Within PBE+D3(BJ), a sheet of Sn₂SSe₃ in P2₁/m (2 layers) is found to have an IP of 5.94 eV. In₂AlP₂As(010) surface in Imm2 (12.4 Å film) was studied in GGA-PBE, where its IP equals 5.18 eV. A sheet of rhombohedral molybdenum(IV) sulfide (4 layers) was studied in PBE+D3(BJ) (remark: doubtful), where its IP equals 5.06 eV. Experiment gives MoS2 (2H monolayer, P63/mmc) an ionisation energy of 6.02 eV (monolayer, UPS). PbZnS₂(010) surface in Cm (7.5 Å film) was studied in GGA-PBE (remark: doubtful: the cells may differ in a second way, such as a distortion that only some of them made, so their differences needn't come from the stated change), where its IP equals 5.21 eV. Within PBE+D3, InAl₂N₃(112̄0) surface in P3m1 (4.9 Å film) is found to have an IP of 4.90 eV. B1 barium monoxide(110) surface (7.8 Å film) was studied in GGA-PBE, where its IP equals 2.73 eV. Measurements on BaO (Fm-3m) find an ionisation energy of 5 eV (photoemission threshold). Within PBEsol+D3(BJ), a sheet of Sn₃SSe₅ (remark: doubtful) is found to have an IP of 6.20 eV. SnGe(110) surface in F4̄3m (11.0 Å film, hydrogen-capped) was studied in rev-vdW-DF2, where its IP equals 4.62 eV. Within r2SCAN+D3(BJ)-ATM, the (11-20) surface of CdZnSe2 in P3m1 (8.2 Å film) is found to have an IP of 6.10 eV. Ga₂NAs(112̄0) surface in R3m (3.6 Å film) was studied in PBEsol+D3, where its IP equals 5.37 eV. The (100) surface plane of KAlF₄ (potassium aluminum tetrafluoride) in I4̄m2 (14.6 Å film) was studied in PW91, where its IP equals 8.85 eV. A sheet of AgBP2S6 in C2 (2 layers) was studied in rVV10, where its IP equals 5.82 eV.